DFT results

Compound & Symmetry & Case & Theory & Remark & Result & measured \\
\hline
Cd3SnSe2Te2 & Pmmm & - & PET-MAD-S 1.6 (machine-learned potential) & without LO-TO splitting & highest phonon wavenumber at q = 0 (without LO–TO splitting) 133 1/cm & - \\
Y2HfTiO7 & Cm & - & HSE03 & - & calculated minimum direct energy gap 5.756 eV & - \\
strontium yttrium niobate (Sr2YNbO6) & P4/mmm & - & DFT-PBE & doubtful & electron effective mass m* 0.46 m_0 & - \\
In6Ga2Se5S3 & Pm & (001) biaxial strain, ε = -1.6% & DFT (LDA) & - & cell volume per atom 26 Å3/atom & - \\
MgSb2 & P21/m & - & DFT-PBE & doubtful: it includes the strain energy of another functional's geometry & formation energy per atom -0.1 eV per atom & - \\
TiMoCu2 & P4mm & - & SevenNet-0 (machine-learned potential) & doubtful: it relaxed to a cell whose proportions differ from the given one's by over 8%; without LO-TO splitting & highest phonon wavenumber at q = 0 (without LO–TO splitting) 235 1/cm & - \\
NaYAsBr & P4/mmm & (001) biaxial strain, ε = -3% & CHGNet 0.3.0 (machine-learned potential) & - & min. optical phonon freq. at Γ (imag. as negative) 32.08 1/cm & - \\
KRuO4 & I41/a & - & SevenNet-0 (machine-learned potential) & - & cell volume per atom 18 Å3/atom & volume = 17.03 Å³/atom (diffraction) \\
Ti6BSi2 & P-62m & - & DFT-PBE & - & cell volume per atom 15 Å3/atom & volume = 14.86 Å³/atom (diffraction) \\
L12 NiPt3 & Pm-3m & - & AM05 & - & density of states N(E) averaged over approximately E_F ± 0.4 eV 1.510 states/eV per atom; max. atomic spin moment m_s 0.841 μ_B & - \\
cadmium germanium phosphide (CdGeP2) & R3m & +3% biaxial strain in (0001), no Poisson relaxation & DFT-PBEsol & - & density of states N(E) averaged over approximately E_F ± 0.2 eV 0.251 states/eV per atom; strain-induced change in total energy 17.57 meV/atom; mean in-plane stress (negative in compression) 3.988 GPa & - \\
TaWRu3Co3 & P4mm & +0.75% biaxial strain in the (001) plane & DFT-r2SCAN & - & density of states N(E) averaged over approximately E_F ± 0.2 eV 0.799 states/eV per atom; strain-induced change in total energy 1.835 meV/atom; mean in-plane stress (negative in compression) 2.960 GPa & - \\
PbF4 & I4/mmm & at 2 GPa & PBE+D3(BJ) & doubtful & directional harmonic mean hole mass ⟨1/m_h*⟩⁻¹ 3.603 m_0 & - \\
InGa3O6 & R3 & (0001) biaxial strain, ε = +1.2% & PET-OMat-S (machine-learned potential) & - & cell volume per atom 11 Å3/atom & - \\
LiMnP2O7 & P21 & - & PBE+U & - & cell volume per atom 12 Å3/atom & volume = 11.58 Å³/atom (diffraction) \\
3R-NbS2 & R3m & - & PBE+D3(BJ) & - & cell volume per atom 19 Å3/atom & - \\